Calculated properties

When orthorhombic Ba₄Mg₂In₂Si₃Ge in Fmm2, #42 (under uniaxial strain of -0.5% in the [001] direction) is calculated with PET-OMAD-S (machine-learned potential), the volume per atom is 29.7 Å³ per atom.

We ran PBEsol on WMoIrCu in Pmm2 and found that its length of lattice vector a is 2.714 Å, its cell parameter along the b axis is 4.358 Å, its c lattice constant is 4.776 Å, its crystallographic density Dx is 15.74 g/cm3 and its avg. NN distance rNN is 2.681 Å.

When tetragonal HfO₂ is calculated with r²SCAN, the calculated bandgap energy is 5.29 eV. Experiment gives HfO2 (phase not stated) a band gap of 5.6 eV.

We ran PBE on a sheet of NbSe2 (+1% uniaxial strain in its plane, at right angles to a shortest lattice vector) and found that its work function is 5.54 eV.

When cubic LaAlO₃ in Pm3̄m, #221 (-2% isotropic strain within the (111) plane) is calculated with PET-OMat-S (machine-learned potential), the volume per atom is 10.7 Å³ per atom. In the lab, unstrained LaAlO3 (Pm-3m) shows a volume of 11.11 Å³/atom (diffraction).

When MoWCo6 in P-6m2 is calculated with EAM (force field), the lowest zone-centre optic mode frequency (negative when imaginary) is -89.97 cm-1.

When Heusler ScCu2In in Fm-3m is calculated with PBE, the length of lattice vector a is 6.430 Å, the crystallographic density Dx is 7.169 g/cm3 and the avg. NN distance rNN is 2.784 Å. In experiments on ScCu2In (Fm-3m), a = 6.362 Å (MnCu2Al type).

We ran LAK on a free-standing 2D crystal of InAlO₃ and found that its effective mass of electrons is 0.48 mₑ.

We ran MACE-MPA-0 (machine-learned potential) on CrHfCN in P4/mmm and found that its Hill-averaged shear modulus GH is 157.8 GPa, its VRH Young's modulus is 389.1 GPa, its stiffness matrix element C11 is 490.0 GPa, its stiffness matrix element C12 is 186.0 GPa, its stiffness matrix element C13 is 72.09 GPa and its stiffness matrix element C33 is 544.0 GPa.

When trigonal WMoN₂ in P3m1, #156 (+3% isotropic strain within the (0001) plane) is calculated with PET-OMat-S (machine-learned potential), the volume per atom is 10.6 Å³ per atom.

When 1T-PtSe₂ in P3̄m1, #164 (+2% strain along the [0001] axis, no transverse cell relaxation) is calculated with PBE+D3(BJ), the density of states N(E) averaged over approximately EF ± 0.2 eV is 0.237 states/eV per atom, the Fermi velocity averaged over the Fermi surface is 4.484 10⁵ m/s, the ΔE vs. the undeformed cell is 1.262 meV atom⁻¹ and the uniaxial normal stress (compression negative) is 1.069 GPa.

When 2H-SiC in P6₃mc, #186 (+3% isotropic strain within the (0001) plane) is calculated with PBE, the ΔE vs. the undeformed cell is 31.69 meV atom⁻¹ and the average in-plane normal stress (+ tensile, − compressive) is 15.43 GPa.

When orthorhombic Ti₂TaMo₃ in Cmmm, #65 (-1% isotropic strain within the (001) plane) is calculated with EAM (force field), the volume per atom is 16.4 Å³ per atom.

When trigonal GeSi₅ in P3m1, #156 (under uniaxial strain of -2% in the [0001] direction) is calculated with HSE06@PBE, the calculated smallest direct gap is 1.491 eV.

When monoclinic CdSb₄ in P2₁/c, #14 is calculated with PBEsol, the volume per atom is 31.5 Å³ per atom.

When orthorhombic VMo₄ in Fmmm, #69 (under uniaxial strain of -4.5% in the [100] direction) is calculated with PBE, the volume per atom is 15.0 Å³ per atom.

When cubic NaBaNbBiO₆ in F4̄3m, #216 is calculated with r²SCAN, the volume per atom is 14.7 Å³ per atom.

When orthorhombic TiZr₂Ta₅Si₄ in Cmm2, #35 is calculated with LDA (remark: doubtful: it includes the strain energy of another functional's geometry), the E_f is -0.65 eV/atom.

When orthorhombic Pb₂ZnSe₂Te in Immm, #71 is calculated with PBE (remark: doubtful), the density of states N(E) averaged over approximately EF ± 0.2 eV is 0.094 states/eV per atom.

We ran LDA on orthorhombic Ge₃SSe₂ in Immm, #71 and found that its Hill-averaged shear modulus GH is 54.95 GPa, its VRH Young's modulus is 131.3 GPa, its polycrystalline Poisson's ratio ν (Hill average) is 0.195, its polycrystalline longitudinal sound velocity is 5.090 km/s, its speed of sound (shear waves, polycrystal) is 3.135 km/s and its Debye temperature ΘD from the average sound velocity is 378.2 K.

We ran LDA on rhombohedral SnGeSe₂ in R3̄m, #166 (under uniaxial strain of +0.75% in the [11̄00] direction) and found that its ΔE vs. the undeformed cell is 0.321 meV atom⁻¹ and its uniaxial normal stress (compression negative) is 0.572 GPa.

When rhombohedral InGa₃P₄ in R3m, #160 is calculated with HSE06, the calculated bandgap energy is 1.97 eV.

We ran PW91 on rhombohedral Co₃RuGeSi₃ in R3, #146 and found that its magnetization M is 0.12 μB per atom.

When trigonal W₂NbCrN₄ in P3m1, #156 is calculated with AM05, the density of states N(E) averaged over approximately EF ± 0.4 eV is 0.488 states/eV per atom.